First-principles data

ordered W0.5Mo0.5Se2, atomically thin sheet, +1.2% uniaxial strain in its plane, at right angles to a shortest lattice vector by LAK => ionisation energy 5.37 eV
LaAuSb2 (P4/nmm) by DFT-LDA => mean atomic volume 24.8 Å³/atom; vs measured: volume = 25.66 Å³/atom (diffraction)
ordered MoS1.5Se0.5 (P21/m, No. 11), +1.5% uniaxial strain along [010], other dimensions held by PBE+D3(BJ) => mean nearest-neighbour (NN) spacing 2.419 Å, minimum distance from Se to its nearest neighbors 2.520 Å, longest Se bond length in the first coordination shell 2.528 Å
CaZnO2 (P-4m2, No. 115), -0.75% biaxial strain in the (001) plane by GGA-PBEsol => perpendicular strain ε⊥ along the (001) normal 2.249 %
ordered Ga0.5Al0.5Sb (P-4m2, No. 115) by GGA-PBEsol => compression modulus 53 GPa
LaY2TiO6 (P3m1) by GGA-PBEsol => N(E) within ~0.2 eV of EF 0.210 states/eV per atom, DOS spin polarization near EF 99.52 %, highest spin magnetic moment among all atomic sites 0.836 μB
pyrite-type PtP2 (Pa-3), -1.5% biaxial strain in the (001) plane by PET-OMat-S (machine-learned potential) => total energy per atom referenced to zero strain 9.975 meV atom⁻¹, average in-plane normal stress (+ tensile, − compressive) -6.963 GPa
Au2CuSn3 (P-3m1, No. 164) by GGA-PBE => computed bandgap 0.00 eV
alpha-CTa2 (P-3m1, No. 164) by r²SCAN => N(E) within ~0.2 eV of EF 0.220 states/eV per atom, mean carrier speed at the Fermi energy 5.080 10⁵ m/s
Ti3V3GeSi2 (P-6, No. 174) by SevenNet-0 (machine-learned potential) => heat of formation -0.64 eV atom⁻¹
InSbSeTe2, atomically thin sheet by HSE => computed bandgap 1.15 eV
Co9PtNi2 (P4/mmm, No. 123), +4.5% biaxial strain in the (001) plane by GGA-PBEsol => lattice parameter a 3.678 Å, unit-cell edge length c 9.881 Å, crystal density 10.47 g cm⁻³, mean nearest-neighbour (NN) spacing 2.449 Å, minimum distance from Ni to its nearest neighbors 2.430 Å, longest Ni bond length in the first coordination shell 2.601 Å
Co9S8 (nonacobalt octasulfide) (Fm-3m, No. 225), -1% uniaxial strain along [001] by DFT-LDA => computed bandgap 0.00 eV; vs measured: unstrained Co9S8 (Fm-3m): band gap = 0 eV (metallic, no gap)
V2WMoS8 (P-6m2), -3% biaxial strain in the (0001) plane by PBE+D3(BJ) => perpendicular strain ε⊥ along the (0001) normal 1.093 %
TaMo (Cmmm, No. 65) by PET-OMat-S (machine-learned potential) => mean atomic volume 16.9 Å³/atom
BaZn4Si3 (P4/mmm, No. 123) by GGA-PBE => crystal density 5.186 g cm⁻³, mean nearest-neighbour (NN) spacing 2.651 Å, lattice parameter a 4.473 Å, unit-cell edge length c 7.733 Å, average distance from the Zn site to its 11 nearest neighbors 2.952 Å
TiVO4 (P21/m, No. 11), -1.5% biaxial strain in the (100) plane by GGA-PBE => net spin moment 0.17 μB per atom
Ca2CrNbO6 (P21/m, No. 11) by r²SCAN => net spin moment 0.00 μB per atom
Heusler MoCo2Ge by PET-OMat-S (machine-learned potential) => mean atomic volume 12.7 Å³/atom
lithium niobate-type zinc metagermanate by GGA-PBE (remark: doubtful: it includes the strain energy of another functional's geometry) => heat of formation -1.45 eV atom⁻¹
PtHgSe2 (C2/m, No. 12) by GGA-PBE => mean atomic volume 27.8 Å³/atom
MgAl2SnO6 (P-3m1, No. 164), -3% biaxial strain in the (0001) plane, other dimensions held by MACE-MPA-0+D3(BJ) (machine-learned potential) => total energy per atom referenced to zero strain 28.78 meV atom⁻¹, average in-plane normal stress (+ tensile, − compressive) -15.07 GPa
GaSn (I-4m2, No. 119) by optB88-vdW => computed bandgap 0.00 eV
Sr2PbNbO6 (Fm-3m, No. 225) by r²SCAN => mean atomic volume 15.1 Å³/atom